| crystal | space group | system | method | remark | result | experimental value |
|---|---|---|---|---|---|---|
| IrSc$_{3}$O$_{6}$ | R$\bar{3}$ | Sc$_{\mathrm{Ir}}$ | the study of a defect (r2SCAN, against HSE06's band edges, with one trapped carrier's self-interaction removed) | - | formation energy of the defect with the Fermi level at mid-gap, under growth conditions that favour it -0.79 eV; defect formation energy E$_{f}$ (most stable site, E$_{F}$ at mid-gap, growth conditions favoring the defect) -0.79 eV | - |
| rubidium tetracyanoplatinate | P2$_{1}$/c | - | r2SCAN+rVV10 | - | E$_{form}$ -0.26 eV per atom | - |
| GdB | R$\bar{3}$m | - | r2SCAN+rVV10 | - | sliding barrier ΔE$_{slide}$ 1.03 meV/Å^2; sliding barrier ΔE$_{slide}$ (larger value if there are two inequivalent gaps) 1.03 meV/Å^2 | - |
| InNi$_{2}$La | Pmma | (1 0 0) surface plane | RPBE | - | E$_{ads}$ of CO (RPBE) -1.93 eV | - |
| ZrH2As2O6 | P-3m1 | - | the RPA on parting layers (on PBEsol's orbitals, with r2SCAN+D4's spacing and relaxation) | - | ACFDT-RPA exfoliation energy E$_{exf}$ 13.3 meV/Å^2 | - |
| monoclinic Nd₂AlGe₆(001) surface | C2/m | - | DFT-r2SCAN | on (001), nearest to Ge | kinetic barrier to dissociative adsorption of H$_{2}$ gas with the r2SCAN meta-GGA 0.745 eV; transition-state energy E$_{TS}$ for dissociative adsorption of H$_{2}$ (r²SCAN) 0.74 eV | - |
| W$_{19}$La$_{2}$O$_{57}$ | P$\bar{1}$ | neutral V$_{\mathrm{O}}$ | DFT-r2SCAN | - | vacancy-induced change in total magnetic moment 0.00 Bohr magnetons | - |
| Hg$_{2}$MgTe$_{3}$ | Cc | - | r2SCAN+rVV10 | - | atomic volume 34.3 Å³ per atom | - |
| SrMg2N2 | P-3m1 | (10-11) surface | r2SCAN+rVV10 | - | ionization potential 3.07 eV | - |
| Ga$_{2}$Fe$_{5}$Si | I4/mmm | - | DFT-r2SCAN | - | atomic volume 12.2 Å³ per atom | - |
| CuCdAuSiSe2S2 | P21 | - | DFT-r2SCAN | - | E$_{form}$ -0.48 eV per atom | - |
| spinel Ti$_{2}$LiO$_{4}$ | - | (1 1 1) surface plane | DFT-r2SCAN | - | surface energy per unit area 1.20 J/m² | - |
| delafossite platinum cobaltate | - | - | DFT-r2SCAN | - | E$_{form}$ -1.08 eV per atom | - |
| thorium dicarbide | I4/mmm | - | r2SCAN+rVV10 | - | atomic volume 15.3 Å³ per atom | ThC2 (C2/c): volume = 14.69 Å³/atom (diffraction) |
| AuCu3-type UGe$_{3}$ | - | - | r2SCAN+rVV10 | - | atomic volume 18.7 Å³ per atom | volume = 18.60 Å³/atom (diffraction) |
| inverse spinel MgGa2O4 | Imma | - | DFT-r2SCAN | - | volumetric mass density 5.35 g cm⁻³; formation energy with respect to competing phases 6 meV/atom; crystal binding energy relative to isolated atoms 5.07 eV per atom | MgGa2O4 (spinel, Fd-3m): density = 5.298 g/cm³ (X-ray density) |
| perovskite VPrO$_{3}$ | - | - | DFT-HSE06 | - | atomic volume 11.9 Å³ per atom | VPrO3 (Pm-3m): volume = 11.77 Å³/atom (diffraction) |
| Lu7Nb8WC16 | P-1 | - | DFT-r2SCAN | - | volumetric mass density 9.93 g cm⁻³; formation energy with respect to competing phases 14 meV/atom; crystal binding energy relative to isolated atoms 7.24 eV per atom; density of states at the Fermi level 0.21 per eV per atom | - |
| lanthanum magnesium titanate | P2$_{1}$/c | - | r2SCAN+rVV10 | - | rigidity modulus 93 GPa; tensile modulus 234 GPa | - |
| Au$_{3}$AsS$_{4}$ | I$\bar{4}$2m | (1 0 2) surface plane | DFT-r2SCAN | perhaps lowered by a distortion | surface energy per unit area 0.02 J/m² | - |
| CuNi$_{3}$O | Pm$\bar{3}$m | (1 0 0) surface plane | DFT-r2SCAN | on the NiCu side of (100), next to Cu and Ni | E$_{a}$(N$_{2}$* dissociation, r2SCAN) 2.31 eV; kinetic barrier to dissociative adsorption of N$_{2}$ gas with the r2SCAN meta-GGA 1.13 eV; r2SCAN dissociative adsorption energy of N$_{2}$ (adjacent fragments) -0.24 eV; transition-state energy E$_{TS}$ for dissociative adsorption of N$_{2}$ (r²SCAN) 1.125 eV | - |
| alpha-Zn2V2O7 | C2/c | - | a fit to the RPA's screening (on r2SCAN's bands) | - | range-separation parameter 1.32 Å⁻¹ | - |
| TiHfSb | I4/mmm | - | DFT-r2SCAN | - | bulk modulus B$_{0}$ 128 GPa | - |
| CuLaBaSe$_{3}$ | Pnma | neutral V$_{\mathrm{Cu}}$ | DFT-r2SCAN | - | vacancy-induced change in total magnetic moment 0.00 Bohr magnetons | - |